First-principles data

CsCoCl3 (P6_3/mmc) / DFT (PBE) / lattice parameter a 7.394 angstrom / length of lattice vector c 5.939 angstrom [measured: a = 7.19, c = 6.03 Å (hexagonal, CsNiCl3 type)]
MoReS4 (Cm) / DFT (LDA) / atomic volume 16.6 Å³ per atom
β-Co / DFT (PBEsol) / atomic volume 10.4 Å³ per atom [measured: volume 11.13 Å³/atom (291 K, diffraction)]
Ga3PAsSb (Imm2) / PET-OMAD-S (machine-learned potential) (remark: without LO-TO splitting) / top zone-centre optical mode 326 cm⁻¹
ordered Hf0.5Zr0.5Si0.5Ge0.5 (Pmn2_1), (100) surface plane, 7.6 Å film / DFT (PBE) (remark: doubtful: it includes the strain energy of another functional's geometry) / surface formation energy 1.66 J m⁻²
inverse Heusler Mn2CoAl (F-43m), (110) surface, 4.0 Å film / DFT (PBEsol) / largest on-site spin moment 3.739 Bohr magnetons
VW4Ge3Si7 (Cm), neutral vacancy on the Si sublattice (v_Si) (site 3 of 7), 30-atom cell, from the pure elements / DFT (PBEsol) / ΔE_f 2.72 eV
CaFCl (P6_3/mmc), La-on-Ca substitution (La_Ca), 1 in 8 / r2SCAN+D3(BJ)-ATM / total magnetic moment per cell 0.926 Bohr magnetons / largest on-site spin moment 0.274 Bohr magnetons
ordered Sn0.5Si1.5GeC (R3m), P-on-C substitution (P_C) (next to 4 Si), 25% P / DFT (PBEsol) / density of states within about 0.4 eV of the Fermi energy 0.190 states/eV per atom
zincblende Si0.5Ge0.5 / DFT (r2SCAN) / bulk modulus 86 GPa
HfSi (P6_3/mmc), (10-10) surface plane, 9.6 Å film / PW91 / surface formation energy 1.40 J m⁻²
AgAlSeS (I212121) / DFT (PBEsol) / ρ 4.575 g/cc / average distance from each atom to its closest neighbor 2.363 angstrom / lattice parameter a 5.685 angstrom / lattice constant b 5.843 angstrom / length of lattice vector c 10.74 angstrom / average distance from Se to its 4 nearest neighbors 2.507 angstrom
NbReGe4 (C2/m) / DFT (PBEsol) / calculated VBM–CBM gap 0.00 eV
ordered Hf0.5Zr0.5Si0.5Ge0.5O4 (I-4m2) / SevenNet-l3i5 (machine-learned potential) / bulk modulus 206 GPa
InSb-I, (110) surface plane, 7.0 Å film / r2SCAN+rVV10 / electron affinity χ 4.33 eV [measured: electron affinity 4.59 eV (single crystal, (110) face, photoelectric threshold minus gap)]
zincblende CdTe (F-43m), Ga-on-Cd substitution (Ga_Cd), 1 in 16 / DFT (LDA) / calculated HOMO-LUMO gap 0.000 eV
AgTlSe (Pnma), (010) surface plane, 6.9 Å film / DFT (PBEsol) / surface formation energy 0.32 J m⁻²
Hf2GeSiO8 (I-4) / MACE-MPA-0 (machine-learned potential) / G_H 96.47 GPa / E_Hill 252.9 GPa / elastic modulus C11 411.3 GPa / elastic modulus C12 168.2 GPa / elastic modulus C13 140.1 GPa / elastic modulus C33 311.9 GPa
Pb2STe (C2/m), (010) surface, 17.6 Å film / HSE06@PBE / electron affinity χ 3.68 eV
ordered CdS0.5Se0.5 (P3m1), (11-20) surface plane, 8.4 Å film / DFT (PBEsol) / electron affinity χ 4.27 eV
H2NiO2 (P-3m1), ultrathin sheet, 3 layers / DFT (LDA) / electron affinity χ 1.30 eV
Zr2CSn MAX phase, B-on-C substitution (B_C), 1 in 8 / DFT (PBE) / lattice parameter a 3.390 angstrom / length of lattice vector c 14.71 angstrom / avg. dopant–NN distance (6 neighbors) 2.355 angstrom / relative change in volume per atom 0.803 %
HfMoZrTi2N5 (Cm) / RPBE / density of states within about 0.4 eV of the Fermi energy 0.402 states/eV per atom
InGaS2 (P63mc), sheet, 2 layers / PBE+D3(BJ) / energy of cleavage 0.31 J m⁻²